Simulation summary

Ge3H, sheet, with Cl for the outermost H by HSE06 → calculated Eg 1.0 eV
Pt4GeSi3 [Pm] by LAK → calculated Eg 0.0 eV
orthorhombic ZnSiN2 (010) surface [Pna21], slab thickness = 12.5 Å by LDA → calculated Eg 2.8 eV
Sn2AuPt (11-20) surface [P-3m1], slab thickness = 4.3 Å by PBE → calculated Eg 0.0 eV
Si2CGe (11-20) surface [P3m1], slab thickness = 6.9 Å by r2SCAN → calculated Eg 0.3 eV
RuTe2 [Pa-3] by WC → calculated Eg 0.0 eV; vs observed: band gap = 0.39 eV (single crystal, optical absorption)
LiNO3 [R-3c] by PBEsol+D3 → calculated Eg 3.0 eV
Ga3Te2Se [Cm], 2D slab, 2-layer by HSE06@PBE → calculated Eg 1.9 eV; vs observed: Ga3Te2Se (alloy, C2/m): band gap = 1.78 eV (nanostructure, room-temperature photoluminescence)
MgZnSn2O6 [R3] by HSE06@PBE → calculated Eg 3.8 eV
Ca2SbBr [P-6m2] by PBEsol → calculated Eg 1.2 eV
Ti (001) surface [Fm-3m], slab thickness = 10.3 Å by PBEsol → calculated Eg 0.0 eV; vs observed: bulk Ti (hexagonal): band gap = 0 eV (a metal, no gap)
CuCo4 (001) surface [Immm], slab thickness = 6.1 Å by r2SCAN → calculated Eg 0.0 eV
PtTaS3Se, 2D slab by PBEsol → calculated Eg 0.0 eV
B1 AlAs (001) surface, slab thickness = 10.5 Å by LDA (VWN) → calculated Eg 0.0 eV; vs observed: bulk AlAs (F-43m): band gap = 2.17 eV (300 K)
GaIn2N3 (100) surface [Cmc21], slab thickness = 10.4 Å by PBE0@PBE → calculated Eg 1.9 eV
GeBiSbTe4 [R3m], 2D slab, 1L by r²SCAN+rVV10 → calculated Eg 0.6 eV; vs observed: bulk GeBiSbTe4 (trigonal, R-3m): band gap = 0.2 eV
Sc2Ge2Se5 [P-3m1] by r2SCAN → calculated Eg 1.0 eV
PtRuGeSi (001) surface [P21], slab thickness = 4.9 Å by PBE → calculated Eg 0.0 eV
Hf2CaBaO6 [I-42m] by HSE06 → calculated Eg 5.8 eV
Cs2O, film, in (11-20) orientation,, t ≈ 8 Å, outermost Cs atoms replaced with K by r2SCAN → calculated Eg 0.7 eV
ScN, film, in (001) orientation,, thickness: approx. 11 Å by LAK → calculated Eg 0.6 eV
RuVO4 (010) surface [P21/c], slab thickness = 9.5 Å by PBE → calculated Eg 0.0 eV
Sn2GeSi5 [Pm] by GW (G0W0@PBE) → calculated Eg 0.8 eV
K2S (111) surface [Fm-3m], slab thickness = 4.2 Å by LDA → calculated Eg 1.9 eV